With SevenNet-0 (machine-learned potential), we obtain for RuIr [P-6m2, no. 187] a volume of 14.3 Å³ per atom.
With DFT-PBE, we obtain for a Zn_Al center in ordered In1.5Al0.5O3 [R3, no. 146] (1-in-4 replacement) (remark: doubtful) a net spin moment of the cell of 1 μB.
With DFT-PBEsol, we obtain for a V_N[0] center (next to 1 Si) in ZrGe3Si2N8 [R-3m, no. 166] (28-atom supercell, referenced to the pure elements) a defect formation energy of 2.06 eV.
With DFT-PBE, we obtain for geikielite (MgTiO3) a volume of 10.5 Å³ per atom. Experimentally, it has a volume of 10.25 Å³/atom (diffraction).
Calculations on Hf2Nb2CN3 [Pm, no. 6] (-0.75% (001) biaxial strain ({0001} of the parent hexagonal lattice)) with DFT-PBEsol yield a density of states within about 0.4 eV of the Fermi level of 0.306 states/eV per atom.
Calculations on a neutral Ni-on-Cu antisite in L11 NiCu [R-3m] (32-atom cell) with DFT-PBEsol (remark: doubtful: the cells may be in different spin or electronic states, so their differences needn't come from the stated change) yield a spin polarisation near the Fermi level of -26.04 %, a net spin moment of the cell of 4.119 μB and a largest spin moment on one atom of 0.386 μB.
Calculations on the (110) surface of MnPtSb [F-43m] (8.7 Å film) with DFT-PBE (remark: doubtful: it includes the strain energy of another functional's geometry) yield a surface energy of 0.98 J/m².
With DFT-PBEsol, we obtain for a N_C center (site 4 of 6) in MoSiC2 [P3m1, no. 156] (1-in-24 replacement) a substitution energy of -1.78 eV.
With PBEsol+D3(BJ), we obtain for a V_Li[0] center in LiOH [P4/nmm, no. 129] (48 atoms per supercell) a net spin moment of the cell of 1 μB and a largest spin moment on one atom of 0.183 μB.
Calculations on a nanosheet of NbS2 [P6_3/mmc, no. 194] (number of layers: 1) with PBE+D3(BJ) yield a mean distance to the nearest neighbour of 2.474 Å, a height between the outermost atoms of 3.133 Å and a lattice constant a of 3.316 Å.
With DFT (LDA), we obtain for a sheet of Ge4S2SeTe [Cm] (2 layers) (remark: doubtful) an ionization potential of 4.89 eV.
Calculations on rutile-type MoO2 with DFT-r2SCAN yield an energy of formation of -2.08 eV per atom. When MoO2 (P42/mnm) is measured, the formation enthalpy is -130 kcal/mol (tetragonal, TiO2 type, 298 K).
Calculations on HfMoS4 [Pm, no. 6] with DFT (LDA) yield a density of states within about 0.2 eV of the Fermi level of 0.542 states/eV per atom.
With DFT-PBE, we obtain for AuCoAs2(11-20) surface [P-3m1, no. 164] (t_film = 3.8 Å) a surface energy of 0.39 J/m².
With SevenNet-l3i5+D3(BJ) (machine-learned potential), we obtain for a Cu_i[0] center in ordered In0.75Ga0.25Se [P3m1, no. 156] (32-atom supercell, referenced to the pure elements) a defect formation energy of 0.83 eV.
Calculations on KSn2AsBr2(11-20) surface [P-6m2, no. 187] (t_film = 4.2 Å) with DFT-HSE06 yield a calculated band gap of 1.80 eV.
With rev-vdW-DF2, we obtain for a Nb_W center in TaWSe2Te2 [P-6m2, no. 187] (1-in-4 replacement) (remark: doubtful) a density of states within about 0.4 eV of the Fermi level of 0.518 states/eV per atom.
Calculations on a (001)-oriented film of KO4Cl (thickness ≈ 7 Å, S substituted for the outermost O) with DFT-PBE yield a mean distance to the nearest neighbour of 1.793 Å, a height between the outermost atoms of 7.720 Å and a distance from a replaced site to the nearest atom of the rest of the film of 1.954 Å.
Calculations on ordered Mg0.4Zn0.6Te(100) surface [Imm2, no. 44] (t_film = 4.4 Å) with DFT-PBEsol yield an electron affinity of 3.02 eV.
Calculations on a (001)-oriented film of AuNiSn (thickness ≈ 12 Å, Pb substituted for the outermost Sn) with DFT (LDA) yield a calculated band gap of 0.00 eV.
Calculations on the (110) surface of AuLiGa [F-43m] (19.1 Å film) with DFT-r2SCAN yield a calculated band gap of 0.00 eV.
With DFT (LDA), we obtain for P substituting for Se (site 2 of 3) in Hf2ZrSe6 [P-3m1] (4.17% P) a calculated gap between filled and empty levels of 0.000 eV.
Calculations on rock-salt BaS(110) surface (t_film = 11.2 Å) with PBE+D3(BJ) yield a calculated smallest direct gap of 1.638 eV. Experimentally, bulk BaS (NaCl type, Fm-3m) has a smallest direct gap of 3.94 eV (single crystal, 2 K, direct gap at X point).
With DFT-PBE, we obtain for Mg2PCl [P3m1, no. 156] a lattice constant a of 3.951 Å and a lattice constant c of 6.514 Å.
Calculations on the (001) surface of η-AuSn4 [Ccce] (13.0 Å film) with DFT-r2SCAN yield a work function of 4.26 eV.
With DFT-PBE, we obtain for the (11-20) surface of ferroelectric LiNbO3 [R3c] (5.1 Å film) an electron affinity of 2.72 eV. Measurements on LiNbO3 (R3c) find an electron affinity of 1.5 eV.
Calculations on a sheet of rhombohedral graphite (C) [R-3m] (1 layer) with DFT (LDA) yield a cleavage energy of 0.17 J/m².
Calculations on NaCrSe2(11-20) surface [R-3m, no. 166] (t_film = 5.5 Å) with DFT-r2SCAN yield a largest spin moment on one atom of 3.441 μB.
With DFT-PBE, we obtain for a V_Zn[0] center in cubic Laves phase HfZn2 (in the zinc-rich limit, using a cell of 24 atoms) a defect formation energy of 1.70 eV.
Calculations on K2NiF4-type Rb2MgF4 with DFT-PBEsol yield a calculated widest gap near the Fermi level of 6.411 eV and a calculated gap between filled and empty levels of 6.411 eV.
Calculations on a C_N center (next to 3 Ge) in ordered Sn1.5Ge1.5N4 [R3, no. 146] (1-in-16 replacement) with DFT-PBEsol yield a calculated widest gap near the Fermi level of 0.555 eV and a calculated gap between filled and empty levels of 0.555 eV.
Calculations on a Ba_Sr center in SrH4O3 [Pmc2_1, no. 26] (1-in-4 replacement) with PBE+D3(BJ) yield a substitution energy of 0.33 eV.